We ran PBE+D3(BJ) on In2SeS in P-6m2 (+1.5% biaxial strain in the (0001) plane) and found that its mean atomic volume is 28.5 Å³/atom.
When vacancy-ordered double perovskite Cs2PtCl6 is calculated with DFT-PBEsol, the mean atomic volume is 29.5 Å³/atom. Experimentally, it has a volume of 29.35 Å³/atom (diffraction).
When monoclinic ordered CoGe0.25Si0.75 in No. 4 (under uniaxial strain of +3.6% in the [010] direction, other dimensions fixed) is calculated with DFT-PBEsol, the average DOS within approximately ±0.4 eV of the Fermi level is 0.583 states/eV per atom, the energy relative to the unstrained structure is 14.28 meV/atom and the applied uniaxial stress (σ > 0 for tension) is 10.64 GPa.
When tetragonal YBi2O4Cl in No. 123 (under uniaxial strain of +2.25% in the [001] direction, other dimensions fixed) is calculated with revTPSS, the conduction-band effective mass is 0.26 m_0.
When orthorhombic ordered PbS0.5Se0.25Te0.25 in No. 65 (-2% strain applied along the [010] axis) is calculated with DFT-PBEsol, the energy relative to the unstrained structure is 5.291 meV/atom and the applied uniaxial stress (σ > 0 for tension) is -3.062 GPa.
When a two-dimensional (2D) nanosheet of MoSeTe (biaxially strained in plane by +2.4%) is calculated with DFT (LDA) (remark: doubtful), the ionization potential (IP) is 5.76 eV.
We ran DFT-PBE on monoclinic La2YLuO6 in No. 6 (+1.5% strain applied along the [100] axis) and found that its energy relative to the unstrained structure is 0.955 meV/atom and its applied uniaxial stress (σ > 0 for tension) is 1.523 GPa.
When monoclinic ordered Mg0.2Zn0.8O in No. 8 (-1.2% (100) biaxial strain) is calculated with MACE-MPA-0 (machine-learned potential), the mean atomic volume is 12.2 Å³/atom.
We ran DFT-PBEsol on a two-dimensional (2D) nanosheet of ordered SnS1.5Se0.5 (uniaxial strain of +3% parallel to the shortest primitive vector) and found that its ionization potential (IP) is 6.39 eV.
We ran DFT-PBEsol on SnC in P63mc and found that its orientationally averaged effective hole mass (harmonic average) is 0.203 m_0.
When tetragonal Nb5Ge3 (-3% (110) biaxial strain) is calculated with CHGNet 0.3.0 (machine-learned potential), the mean atomic volume is 16.8 Å³/atom.
We ran DFT-PBE on Mn2HgSn2 in Cmce and found that its mean atomic volume is 19.4 Å³/atom.
When tetragonal SrBiNO2 in No. 140 is calculated with DFT-PBEsol, the formation energy is -1.04 eV atom⁻¹.
When monoclinic ordered PtSSe0.5Te0.5 in No. 8 (-2% strain applied along the [100] axis) is calculated with PET-OMat-S (machine-learned potential) (remark: doubtful: it relaxed to a cell whose proportions differ from the given one's by over 8%), the mean atomic volume is 21.5 Å³/atom.
We ran PBE0 on cubic perovskite SrTiO3 (+2.4% strain applied along the [111] axis) and found that its theoretical band-gap energy is 3.98 eV. Experiment gives unstrained SrTiO3 (perovskite, Pm-3m) a band gap of 3.25 eV (indirect).
When tetragonal NaAgCl2 in No. 123 (+0.8% (110) biaxial strain) is calculated with DFT-PBEsol, the energy relative to the unstrained structure is 0.496 meV/atom and the mean in-plane normal stress in the tension-positive convention is 0.559 GPa.